Computed values

We ran PBE on In2CO3 [P63/mcm] (remark: doubtful: it includes the strain energy of another functional's geometry) and found that its E$_{form}$ is -1.0 eV per atom. When SrPbTiSnO6 [P42/mmc] is calculated with MACE-MPA-0 (machine-learned potential), the polycrystalline shear modulus in the Voigt-Reuss-Hill approximation is 86.94 GPa, the Young's modulus (Voigt–Reuss–Hill average) is 219.9 GPa, the highest Gamma-point phonon wavenumber of the calculated cell is 770.0 cm-1, the ΔE relative to the F$\bar{4}$3m configuration is 10.45 meV/atom, the Hill-averaged Poisson ratio is 0.265 and the longitudinal sound velocity v$_l$ (polycrystalline) is 6.205 km/s. When kesterite-type copper zinc tin sulfide (-0.8% biaxial strain in the (001) plane) is calculated with PBEsol, the a is 5.339 Å, the lattice constant c is 10.88 Å, the ρ is 4.706 g/cc, the mean NN distance is 2.302 Å, the shortest Cu–neighbor distance in the first coordination shell is 2.275 Å and the maximum first-shell bond length around copper is 2.277 Å. In experiments on unstrained Cu2ZnSnS4 (I-4), a = 5.455, c = 10.88 Å. In experiments on unstrained Cu2ZnSnS4 (kesterite, I-4), the density is 4.547 g/cm³ (powder, X-ray density, X-ray diffraction). When ordered MgS$_{0.5}$Se$_{0.5}$ [P$\bar{4}$m2, no. 115] (+2.4% biaxial strain in the (001) plane) is calculated with PBE, the lowest optical-branch frequency at the BZ center (negative for an imaginary mode) is 108.6 cm-1, the average ε$_∞$ is 4.362, the direction-averaged n(0) is 2.089 and the refractive index difference n$_e$ − n$_o$ is -0.005. When Pb5SSe4 [R-3m] is calculated with PBE, the computed minimum direct band gap is 0.446 eV. When Sc$_4$YInN$_6$ [C2/m, no. 12] is calculated with PBEsol, the E$_{form}$ is -1.6 eV per atom. We ran r²SCAN on GaAlPSb [Pmm2] (remark: doubtful: it includes the strain energy of another functional's geometry) and found that its E$_{form}$ is -0.4 eV per atom. We ran MACE-MPA-0 (machine-learned potential) on CuIr2P2I2 [F-43m] (remark: without LO-TO splitting) and found that its ω$_{max}$(Γ) is 335 cm-1. We ran PBEsol on ordered Hg$_{0.5}$Zn$_{0.5}$S [P3m1, no. 156] (-1.2% biaxial strain in the (0001) plane) and found that its mean atomic volume is 22 Å³/atom. We ran PBE+D3(BJ) on ordered Al$_{0.75}$In$_{0.25}$P [P$\bar{4}$3m, no. 215] (+1% uniaxial strain along [001], other dimensions held) and found that its lowest optical-branch frequency at the BZ center (negative for an imaginary mode) is 90.96 cm-1. We ran GLLB-SC on wurtzite BeTe [P63mc] (+0.75% biaxial strain in the (0001) plane) and found that its computed band gap E$_g$ is 3.4 eV. Measurements on unstrained BeTe (zincblende, F-43m) find a band gap of 2.7 eV. We ran rSCAN on Mg3Bi [Pm-3m] and found that its mean atomic volume is 24 Å³/atom. When VPtTe$_4$ [C2/m, no. 12] (-2.25% uniaxial strain along [001]) is calculated with PBE+D3(BJ), the a is 13.17 Å, the lattice constant b is 3.847 Å, the lattice constant c is 6.711 Å, the ρ is 8.564 g/cc, the mean NN distance is 2.689 Å and the shortest Te–neighbor distance in the first coordination shell is 2.683 Å. We ran PBEsol on SrHCl [P63/mmc] and found that its E$_{form}$ is -1.6 eV per atom. We ran PBE on FeCoF$_4$ [Cmmm, no. 65] (-0.8% uniaxial strain along [010]) and found that its magnetization M is 0.2 μ_B/atom. We ran HSE06@PBE on As$_4$P$_3$Cl$_3$ [Pc, no. 7] and found that its computed band gap E$_g$ is 1.3 eV.